With PET-OMAD-S (machine-learned potential), we obtain for CsNbTe4Tl2 [I-42m] a V/N of 37.8 Å³ per atom. With DFT-HSE06, we obtain for Al4Ir5W [P4/mmm] a V/N of 13.5 Å³ per atom. With DFT-PBEsol, we obtain for Br2Cl2CsLu [R3m] (at a pressure of 2 GPa) a V/N of 30.3 Å³ per atom. Calculations on CHf2N [P4/nmm] with DFT-PBEsol yield a V/N of 11.8 Å³ per atom. Calculations on FeNiF6 [R-3] with SevenNet-0 (machine-learned potential) (remark: doubtful: it relaxed to a cell whose proportions differ from the given one's by over 8%) yield a V/N of 14.4 Å³ per atom. Calculations on HfPt2S2Se4 [P3m1] (-0.8% biaxial strain in the (0001) plane) with r²SCAN+D3(BJ) yield a V/N of 21.7 Å³ per atom. Calculations on AgCo8NiPt2 [P2/m] (uniaxially strained by -2% along [010]) with PET-OMat-S (machine-learned potential) yield a V/N of 12.3 Å³ per atom. With DFT-PBEsol, we obtain for RuTaTi2 [Ama2] a V/N of 15.7 Å³ per atom. With DFT-r2SCAN, we obtain for Cs2F6LiRh [P-3m1] (uniaxially strained by +1% along [11-20]) a V/N of 17.2 Å³ per atom. Calculations on Be2CuScTe4 [Ama2] with DFT-PBEsol yield a V/N of 25.7 Å³ per atom. With HSE06+D3, we obtain for In3GaTeSe3 [R3m] a V/N of 30.2 Å³ per atom. Calculations on Al4Pt2Ru [R3m] with DFT-PBEsol yield a V/N of 14.9 Å³ per atom. With EAM (force field), we obtain for Co3FeTi4 [P4/mmm] a V/N of 14.1 Å³ per atom. With DFT-PBEsol, we obtain for Cd2Mg6S5Te3 [P3m1] a V/N of 26.7 Å³ per atom. With DFT-r2SCAN, we obtain for Cs3HO4S [P-43m] a V/N of 23.7 Å³ per atom. With DFT-HSE06, we obtain for Cl3CuK2 [I4/mmm] a V/N of 27.7 Å³ per atom. Calculations on MgO2Zn [C2/m] (-1.5% biaxial strain parallel to (001)) with PET-MAD-S 1.6 (machine-learned potential) yield a V/N of 9.3 Å³ per atom. With DFT-PBEsol, we obtain for RuScZn5 [P4/mmm] (+1.2% biaxial strain parallel to (001)) a V/N of 16.4 Å³ per atom. With EAM (force field), we obtain for Mo [P6_3/mmc] (remark: doubtful: it relaxed to a cell whose proportions differ from the given one's by over 8%) a V/N of 17.5 Å³ per atom. In experiments on Mo (Im-3m), the volume is 15.59 Å³/atom (diffraction). With DFT-HSE06, we obtain for Au2U [Cmmm] (+3% biaxial strain parallel to (001)) a V/N of 21.6 Å³ per atom. Experiment gives unstrained Au2U (P-3m1) a volume of 20.30 Å³/atom (diffraction). With PBEsol0, we obtain for AgI5In4 [R-3m] a V/N of 37.1 Å³ per atom. With MACE-MPA-0 (machine-learned potential), we obtain for GeO5Sr3 [P-43m] a V/N of 17.1 Å³ per atom. Calculations on Sr3Cu2Fe2O5S2 [I4/mmm] (+1% biaxial strain in the (001) plane) with SevenNet-l3i5 (machine-learned potential) yield a V/N of 15.0 Å³ per atom. Calculations on Ga2LaNi4Y [P-6m2] with DFT-r2SCAN yield a V/N of 17.3 Å³ per atom. Calculations on Al3Fe5 [Cmmm] (uniaxially strained by -0.75% along [001]) with MEAM (force field) yield a V/N of 12.2 Å³ per atom. With rVV10, we obtain for ClCoTe [C2/m] a V/N of 22.0 Å³ per atom. With DFT-PBEsol, we obtain for CdF6Pt [P-31c] a V/N of 13.9 Å³ per atom. As measured, CdF6Pt (R-3) has a volume of 13.82 Å³/atom (diffraction). With vdW-DF3-opt1, we obtain for C18H10F2N2O4 [P-1] (at a pressure of 1 GPa) a V/N of 9.2 Å³ per atom. Measurements on C18H10F2N2O4 (P-1) at ambient pressure find a volume of 10.92 Å³/atom (293 K, diffraction). Calculations on Sc2C [P-3m1] (at 4 GPa) with PET-OMAD-S (machine-learned potential) yield a V/N of 16.6 Å³ per atom. With DFT-PBEsol, we obtain for Ag2GeSTe2 [Cmc2_1] (uniaxially strained by +1.6% along [100]) a V/N of 27.1 Å³ per atom. With PET-OMat-S (machine-learned potential), we obtain for InLa4Sn3Zn4 [Pm] a V/N of 25.8 Å³ per atom. Calculations on PuRh3 [Pm-3m] (+2% biaxial strain parallel to (110)) with MS-B86bl yield a V/N of 15.6 Å³ per atom. Measurements on unstrained PuRh3 (Pm-3m) find a volume of 16.11 Å³/atom (diffraction).